Calculated properties

Calculations on (NH4)2Cd(NH3)2(C2O4)Cl2 (#2) with HSE06 hybrid DFT yield a theoretical min. direct gap of 5.21 eV and a theoretical fundamental gap including spin–orbit effects of 4.93 eV.

Calculations on Ca10As2S7 (#36) with HSE06 hybrid DFT yield a theoretical min. direct gap of 1.44 eV and a theoretical fundamental gap including spin–orbit effects of 1.43 eV.

With HSE06 hybrid DFT, we obtain for Heusler Ru2TiSn (Fm-3m) a theoretical min. direct gap of 0.72 eV and a theoretical fundamental gap including spin–orbit effects of 0.65 eV.

With HSE06+D3, we obtain for Pb2CdW6S14Cl14 (R-3) a theoretical min. direct gap of 2.54 eV, a theoretical fundamental gap including spin–orbit effects of 1.90 eV, a crystal density of 5.14 g/cc and an energy above the lowest-energy combination of other phases of 141 meV/atom.

Calculations on Cu2GeO3 (#176) with HSE06 hybrid DFT yield a theoretical min. direct gap of 2.29 eV.

With HSE06 hybrid DFT, we obtain for Na2Si6O13 (#41) a theoretical min. direct gap of 6.78 eV.

Calculations on CsRbCa2HfNb2O10 (#4) with r2SCAN meta-GGA yield a theoretical min. direct gap of 3.04 eV.

Calculations on BiAsO3 (#109) with HSE06 hybrid DFT yield a theoretical min. direct gap of 3.70 eV.

With HSE06 hybrid DFT, we obtain for MgSi10B2O24 (Cm) a theoretical min. direct gap of 6.85 eV.

Calculations on ordered CsMg0.7Zn0.3As (#25) with HSE06 hybrid DFT yield a theoretical min. direct gap of 1.29 eV and a theoretical fundamental gap including spin–orbit effects of 1.15 eV.

With HSE06 hybrid DFT, we obtain for wurtsalt ZnZrN2 (P3m1) a theoretical min. direct gap of 3.96 eV, a theoretical fundamental gap including spin–orbit effects of 3.23 eV, a crystal density of 6.26 g/cc and an energy above the lowest-energy combination of other phases of -37 meV/atom.

Calculations on corundum-type vanadium trioxide with HSE06 hybrid DFT yield a theoretical min. direct gap of 2.15 eV and a crystal density of 4.95 g/cc. Experimentally, it has a density of 4.87 g/cm³ (293 K). Experimentally, V2O3 (monoclinic, C2/c) has an optical gap of 0.66 eV (low-temperature insulating phase).

With HSE06 hybrid DFT, we obtain for ordered AgIn0.5Ga0.5O2 (#164) a theoretical min. direct gap of 2.76 eV, a theoretical fundamental gap including spin–orbit effects of 1.75 eV, a crystal density of 7.19 g/cc and an energy above the lowest-energy combination of other phases of 48 meV/atom.

With HSE06 hybrid DFT, we obtain for Gd2MgB4O10 (#14) a theoretical min. direct gap of 6.77 eV.

With HSEsol, we obtain for tantalum(V) oxide (Ta2O5) (#225) a theoretical min. direct gap of 4.77 eV, a theoretical fundamental gap including spin–orbit effects of 4.69 eV, a crystal density of 6.65 g/cc and an energy above the lowest-energy combination of other phases of 19 meV/atom. Experiment gives Ta2O5 (Amm2) a band gap of 4.0 eV (powder, diffuse reflectance). Experiment gives Ta2O5 (phase not stated) a band gap of 4.0 eV (n-type) and a density of 8.02 g/cm³.

Calculations on HgVO3 (#2) with HSE06 hybrid DFT yield a theoretical min. direct gap of 3.09 eV.